{"formula": "Rh2PtGa", "sg": "P4/mmm", "xc": "r²SCAN", "average volume per atom [Å³ per atom]": 14.2}
{"formula": "BaSbO3", "sg": "R-3", "case": "-0.75% biaxial strain in the (11-20) plane", "xc": "PBEsol", "average volume per atom [Å³ per atom]": 15.0}
{"formula": "ordered In0.25Al0.75P", "sg": "Cm", "xc": "PBE0+SOC", "average volume per atom [Å³ per atom]": 21.6}
{"formula": "LiNi2P2", "sg": "I4/mmm", "case": "+1.5% biaxial strain in the (001) plane", "lab value": "unstrained LiNi2P2 (I4/mmm): volume 13.04 Å³/atom (diffraction)", "xc": "PBEsol", "average volume per atom [Å³ per atom]": 12.9}
{"formula": "CSi3", "sg": "Cm", "xc": "HSE06", "average volume per atom [Å³ per atom]": 14.5}
{"formula": "Ga2AlP2As", "sg": "P3m1", "case": "+2.4% biaxial strain in the (0001) plane", "xc": "PBEsol+D3(BJ)", "average volume per atom [Å³ per atom]": 21.6}
{"formula": "CaIrAl3", "sg": "I4mm", "xc": "SG4", "average volume per atom [Å³ per atom]": 19.3}
{"formula": "cyclohexaselenium (Se)", "case": "external pressure of 8 GPa", "lab value": "Se (R-3) at ambient pressure: volume 27.51 Å³/atom (diffraction)", "xc": "PET-MAD-S 1.6+D3(BJ) (machine-learned potential)", "average volume per atom [Å³ per atom]": 21.4}
{"formula": "BiPO4", "sg": "Cmcm", "lab value": "BiPO4 (P21/m): volume 13.44 Å³/atom (diffraction)", "xc": "OFR2", "average volume per atom [Å³ per atom]": 13.3}
{"formula": "ZrMoSe2Te2", "sg": "P-6m2", "xc": "r²SCAN+rVV10", "average volume per atom [Å³ per atom]": 25.1}
{"formula": "In3Ga2Al2P7", "sg": "R3m", "xc": "GFN1-xTB (tight binding)", "average volume per atom [Å³ per atom]": 23.6}
{"formula": "RhPdO2", "sg": "R-3m", "case": "under uniaxial strain of -1% in the [11-20] direction", "xc": "OFR2", "average volume per atom [Å³ per atom]": 11.9}
{"formula": "Sc6AlN7", "sg": "Immm", "case": "+0.8% isotropic strain within the (001) plane", "xc": "HSE06", "average volume per atom [Å³ per atom]": 11.0}
{"formula": "CoPtGe", "sg": "F-43m", "xc": "r²SCAN", "average volume per atom [Å³ per atom]": 14.7}
{"formula": "NbCu2", "sg": "P6/mmm", "xc": "AM05+SOC", "average volume per atom [Å³ per atom]": 13.3}
{"formula": "Pb4SSe2Te", "sg": "R3m", "case": "external pressure of 6 GPa", "xc": "mBEEF", "average volume per atom [Å³ per atom]": 27.0}
{"formula": "L21 TiNi2Sn", "lab value": "volume 14.11 Å³/atom (diffraction)", "xc": "r²SCAN", "average volume per atom [Å³ per atom]": 14.0}
{"formula": "TaTiSi", "sg": "P-62m", "xc": "HISS", "average volume per atom [Å³ per atom]": 15.4}
{"formula": "TaVO5", "sg": "P-1", "lab value": "TaVO5 (Pnma): volume 16.19 Å³/atom (diffraction)", "xc": "vdW-DF-C09", "average volume per atom [Å³ per atom]": 10.9}
{"formula": "SrS2", "sg": "Immm", "xc": "MACE-MPA-0 (machine-learned potential)", "average volume per atom [Å³ per atom]": 27.3}
{"formula": "CdSnAs2", "sg": "P-4m2", "xc": "r²SCAN", "average volume per atom [Å³ per atom]": 28.4}
{"formula": "Y2ScAg", "sg": "P4mm", "xc": "PET-OMat-S (machine-learned potential)", "average volume per atom [Å³ per atom]": 26.5}
{"formula": "BaScZn", "sg": "P4/mmm", "xc": "PET-MAD-S 1.6 (machine-learned potential)", "average volume per atom [Å³ per atom]": 29.3}
{"formula": "B3N2P", "sg": "I-4m2", "case": "-1.5% isotropic strain within the (110) plane", "xc": "GAM", "average volume per atom [Å³ per atom]": 7.5}